With HSE, we obtain for Li3PSe3S (space group Cm) a ρ of 3.014 g/cm³, a mean nearest-neighbour distance of 2.261 Å, a unit-cell edge length a of 8.213 Å, a b-axis lattice constant of 8.242 Å, a unit-cell parameter c of 6.596 Å and a conventional unit-cell parameter β of 127.7 deg.
Calculations on Mg2K2SbP (space group P21/m) (2 + 2 superlattice) with AM05 yield an average volume per atom of 28.6 Å³ per atom.
With SCAN, we obtain for SbRh3 (space group Pm-3m) (+1.2% biaxial strain in the (001) plane) an average volume per atom of 15.2 Å³ per atom.
Calculations on Ni3Ti2ZrSi3 (space group P3m1) with r²SCAN (remark: without LO-TO splitting) yield a highest optical phonon frequency at Γ of 359 cm⁻¹.
Calculations on Au6PdAl (space group I4/mmm) with HSE yield an average volume per atom of 16.8 Å³ per atom.
Calculations on chromium monoboride (space group Cmcm) (+1.2% shear strain between [100] and [010]) with r²SCAN yield a frequency of the lowest Γ-point optical mode (negative values denote imaginary frequencies) of 287.6 cm⁻¹.
Calculations on RbCsSe (space group F-43m) with RPA@r²SCAN yield a ΔEf of -1.27 eV atom⁻¹.
With MACE-MPA-0 (machine-learned potential), we obtain for AlTi4MgC2 (space group P-6m2) a ΔEf of -0.62 eV atom⁻¹.
With optB88-vdW, we obtain for Pb4STe3 (space group C2/m) an average volume per atom of 33.3 Å³ per atom.
With GGA-PBEsol, we obtain for Na2H2S (space group C2/c) a bulk modulus of 29 GPa.
With r²SCAN, we obtain for BiCdSrNa (space group F-43m) a frequency of the lowest Γ-point optical mode (negative values denote imaginary frequencies) of 52.12 cm⁻¹.
With MACE-MPA-0 (machine-learned potential), we obtain for Cs2V2TeSSe4 (space group P1) a S-wave velocity of the polycrystalline material of 1.059 km s⁻¹ and an elastic Debye temperature θD of 108.9 K.
Calculations on Al2GaN3 (space group I4/mmm) (at 10 GPa) with GGA-PBEsol (remark: doubtful) yield a lattice thermal conductivity κL along c at 300 K of 29.03 W/mK.
With HSE, we obtain for AlPdZr (space group Imma) a calculated bandgap of 0.00 eV.
With r²SCAN, we obtain for calcium metatantalate (space group C2/m) a ΔEf of -3.27 eV atom⁻¹.
Calculations on GaKF3 (space group P-1) with PET-MAD-S 1.6 (machine-learned potential) yield an average volume per atom of 17.3 Å³ per atom.
Calculations on GaInCu2Se2Te2 (space group C2) with GGA-PBEsol (remark: without LO-TO splitting) yield a highest optical phonon frequency at Γ of 211 cm⁻¹.
Calculations on palmierite-type strontium orthovanadate (-3% biaxial strain in the (10-10) plane) with HSE yield a calculated direct band gap of 5.461 eV. Experimentally, unstrained Sr3V2O8 (R-3m) has a band gap of 3.75 eV (powder, UV-vis diffuse reflectance).
Calculations on Ru2TaNbN4 (space group P3m1) (on the lattice of Ti2TaNbN4) with HSE yield a DOS within ~0.2 eV of EF of 0.344 states/eV per atom.
Calculations on Hf4Se4Te3S (space group P3m1) with DFT-LDA yield a DOS within ~0.4 eV of EF of 0.183 states/eV per atom.
Calculations on In3AlPAsSb2 (space group Cm) with HSE (remark: doubtful: it includes the strain energy of another functional's geometry) yield a ΔE_mix vs. I-42m In4PAsSb2 and I-42m Al4PAsSb2 of 1.716 meV atom⁻¹.
Calculations on hexagonal molybdenum phosphide (-2% biaxial strain in the (11-20) plane) with HISS yield a frequency of the lowest Γ-point optical mode (negative values denote imaginary frequencies) of 452.5 cm⁻¹.
With DD-RSH-CAM, we obtain for Ba2BiTaO6 (space group C2/m) a calculated direct band gap of 4.309 eV. When Ba2BiTaO6 (R-3) is measured, the band gap is 3.2 eV (film, 40 nm, optical absorption).
With GGA-PBEsol, we obtain for Sc2ZnSSe3 (space group P1) an elastic Debye temperature θD of 169.3 K.